DFT results

As1 In5 N1 P3 (R3m) / GFN1-xTB (tight binding) / volume: 24.8 Å³/atom
Cd4SSe3 (R3m) / HISS / calculated band gap: 1.95 eV
hcp Al, sheared by +3.6% between the [1-100] and [0001] axes / DFT-HSE06 / density of states within about 0.2 eV of the Fermi level: 0.371 states/eV per atom / mean Fermi velocity: 16.15 10⁵ m/s / shear stress: 0.646 GPa
scheelite-type LuVO₄, at 10 GPa / HSE06+BSE (remark: doubtful) / binding energy of the lowest direct exciton: 0.715 eV / refractive index at 589 nm with excitons: 2.361
Hf1 Mo1 S8 Sn2 (C2/m) / DFT-PBEsol / elastic Debye temperature: 259.7 K
MgHgSi2Sb4 (I-4) / PET-MAD-S 1.6 (machine-learned potential) / formation energy: 0.01 eV/atom
Mg1 S6 V2 (C2/m), biaxially strained by +3% in the (001) plane, cell otherwise fixed / DFT-PBEsol / energy relative to the unstrained cell: 8.587 meV/atom / mean in-plane stress, positive in tension: 1.898 GPa
Y3FeNi2 (P4/mmm) / DFT-PBEsol (remark: without LO-TO splitting) / highest zone-center phonon frequency: 204 cm-1
MgZn3O4 (P3m1), +2.25% uniaxial strain along [0001], other dimensions held / PBE0 / calculated smallest direct gap: 3.531 eV; vs experiment: Mg0.25Zn0.75O (alloy, wurtzite, P63mc): band gap = 3.8 eV (film, 300 K, optical absorption)
Ag1 Ca1 Se4 Sr1 Y1 (P2/m), +0.8% (001) biaxial strain / DFT-r2SCAN / lattice constant a: 7.265 Å / lattice constant b: 4.243 Å / lattice constant c: 7.315 Å / density: 5.005 g/cm³ / mean distance to the nearest neighbour: 2.924 Å / shortest distance from Se to its first shell of neighbours: 2.863 Å
Ac1 Br1 Se1 (P4/nmm) / r²SCAN+D3(BJ) / calculated band gap: 3.06 eV
Ge1 Nb1 Rh1 (F-43m), uniaxial [110] strain of +0.5% / DFT-HSE06 / calculated band gap: 1.34 eV
alpha-TeO₂ (P4₁2₁2), -3% (110) biaxial strain / DFT-r2SCAN / energy relative to the unstrained cell: 11.98 meV/atom / mean in-plane stress, positive in tension: -4.775 GPa
ordered In₀.₂₅Al₀.₇₅P (Amm2) / DFT-HSE06 / calculated smallest direct gap: 2.189 eV
MgHfPtZn (F-43m) / DFT-PBEsol / elastic constant C44: 80.23 GPa / Drude plasma energy (mean over directions): 3.800 eV / resistivity times mean free path, ρλ (mean over directions): 15.13 10⁻¹⁶ Ω m² / Poisson's ratio (Hill average): 0.336 / longitudinal speed of sound in a polycrystal: 4.162 km/s / transverse speed of sound in a polycrystal: 2.069 km/s
Au1 Cs1 Se2 Te1 (C2/c) / PET-OMat-S (machine-learned potential) / formation energy: -0.51 eV/atom
ordered In₀.₂₅Ga₀.₅Al₀.₂₅P (I-42m) / DFT-r2SCAN / density: 3.899 g/cm³ / mean distance to the nearest neighbour: 2.387 Å / lattice constant a: 5.564 Å / lattice constant c: 11.14 Å / mean distance from the P site to its 4 nearest neighbours: 2.413 Å
RbO2Cl (Cmcm), -0.5% biaxial strain in the (001) plane / DFT-PBEsol / calculated band gap: 2.27 eV
Ga6 Nb1 Ti1 (P4/mmm), lattice fixed to that of TiNbAl₆ / r²SCAN+rVV10 / density of states within about 0.2 eV of the Fermi level: 0.243 states/eV per atom
Mg2 Pb3 S5 (R-3m) / rev-vdW-DF2 / mean electron effective mass: 0.31 m_e
As1 Mn2 P1 Se8 (P-1) / HSEsol / largest spin moment on one atom: 3.497 μB
Na2 S2 Sc1 Se2 Y1 (P2/m) / optPBE-vdW / transverse speed of sound in a polycrystal: 2.923 km/s / elastic Debye temperature: 337.8 K
CdSe (P3121) / SOGGA / calculated smallest direct gap: 0.658 eV; vs experiment: CdSe (P63mc): band gap = 1.74 eV (300 K)
S3 Se3 Sn2 Zr1 (P3m1), at 1 GPa / DFT-HSE06 / calculated band gap: 1.38 eV